Simulation summary

* ordered AlSb$_{0.25}$As$_{0.75}$ [P-43m]: PBE (remark: doubtful) static permittivity 12.6
* L10 NiFe [P4/mmm], relaxed from Cmmm: r2SCAN net moment 1.75 μB per atom [lab value: Fe0.5Ni0.5 (alloy, Fm-3m): saturation moment per atom = 1.69 μB (experimental value quoted from Swartzendruber et al.)]
* Co$_{2}$PtPd [Pmmm], (001)-plane biaxial strain: +1.5%: revTPSS density of states within about 0.2 eV of the Fermi level 0.953 states/eV per atom, mean Fermi velocity 3.502 10⁵ m/s, spin polarisation near the Fermi level -63.20 %, largest spin moment on one atom 1.941 μB
* GaAl$_{2}$Sb$_{3}$ [Cm]: PBEsol energy of formation -0.11 eV per atom
* CaCdZnS$_{3}$ [P3m1]: PBEsol+D3 energy of formation -1.13 eV per atom
* t-hafnium dioxide, +4.5% shear, axes [100] and [001]: AM05 theoretical band gap 4.66 eV [lab value: unstrained HfO2 (phase not stated): band gap = 5.8 eV]
* PbSi$_{3}$Ge$_{4}$ [Pm]: PBEsol (remark: doubtful: it includes the strain energy of another functional's geometry) energy of formation 0.17 eV per atom
* ordered ZnSi$_{0.25}$Ge$_{0.75}$N$_{2}$ [P1], ε_[010] = +2.4%, uniaxial: PET-OMAD-S (machine-learned potential) energy relative to the unstrained cell 3.808 meV/atom, uniaxial stress, positive in tension 4.387 GPa
* CdZnBi4 [F222]: PBE density 8.325 g/cm³, mean distance to the nearest neighbour 2.890 Å, lattice constant a 5.167 Å, lattice constant b 12.37 Å, lattice constant c 12.65 Å, mean distance from the Bi site to its 4 nearest neighbours 3.010 Å
* ordered Ba$_{0.5}$Sr$_{0.5}$RuO$_{3}$ [P4/mmm], ε_[110] = +2%, uniaxial: SevenNet-0 (machine-learned potential) energy relative to the unstrained cell 2.248 meV/atom, uniaxial stress, positive in tension 2.789 GPa
* Mo4ZrN5 [Immm]: PBE energy of formation -0.45 eV per atom
* wurtzite magnesium telluride, (11-20)-plane biaxial strain: +0.8%: PET-MAD-S 1.6 (machine-learned potential) energy relative to the unstrained cell 0.798 meV/atom, mean in-plane stress, positive in tension 0.452 GPa
* ordered Sn$_{0.5}$Ge$_{0.5}$ [I-4m2], (110)-plane biaxial strain: -0.5%: PBE strain normal to the (110) plane 0.278 %
* AgAl [Pmmn]: PBE lattice constant a 3.090 Å, lattice constant b 3.943 Å, lattice constant c 5.532 Å, density 6.646 g/cm³, mean distance to the nearest neighbour 2.722 Å
* LaAlInN3 [P3m1]: r2SCAN volume 12.9 Å³ per atom
* SnC [Pnnm]: PBEsol lowest optical phonon at the zone centre (negative if imaginary) 79.82 cm⁻¹
* GeC$_{2}$O$_{6}$ [C222]: WC volume 10.6 Å³ per atom
* Mn$_{5}$B$_{3}$O$_{9}$F [Cm]: PBE+U lattice constant a 7.839 Å, lattice constant b 15.85 Å, lattice constant c 3.290 Å, β of the conventional cell 99.60 °
* NBT [C2/m]: LAK theoretical band gap 3.25 eV [lab value: Bi0.5Na0.5TiO3 (rhombohedral perovskite, R3c): band gap = 3.3 eV]
* RuNbS$_{4}$ [P-6m2]: LDA density of states within about 0.2 eV of the Fermi level 0.664 states/eV per atom
* AuHgGe$_{8}$ [C222]: AM05 (remark: doubtful) density of states at the Fermi level 0.346 states/eV per atom
* TaPb$_{2}$CGe$_{2}$ [P3m1], at 1.5 GPa: PBEsol density of states within about 0.2 eV of the Fermi level 0.460 states/eV per atom
* Ba$_{2}$TiSnO$_{6}$ [P4mm], (001)-plane biaxial strain: -2%: PBE theoretical smallest direct gap 2.971 eV
* α-stannous oxide [P4/nmm]: r2SCAN+D3(BJ) lattice constant a 3.801 Å, lattice constant c 4.770 Å, density 6.493 g/cm³, mean distance to the nearest neighbour 2.221 Å, shortest distance from O to its first shell of neighbours 2.221 Å, longest distance from O to its first shell of neighbours 2.221 Å [lab value: a = 3.803, c = 4.838 Å (black, litharge type), density = 6.45 g/cm³ (tP4)]